[SevenNet-0 (machine-learned potential)] Fe2N (P-31m): V/N = 9.4 Å^3/atom [measured: volume 9.75 Å³/atom (diffraction)]
[DFT-LDA] LiLaP2O7 (I-4m2): V/N = 10.2 Å^3/atom
[r2SCAN meta-GGA] In6GaP5As2 (I4mm), under biaxial strain of +0.8% in the (001) plane: V/N = 21.2 Å^3/atom
[r2SCAN meta-GGA] SnP3 (R-3m): V/N = 21.3 Å^3/atom [measured: volume 20.65 Å³/atom (diffraction)]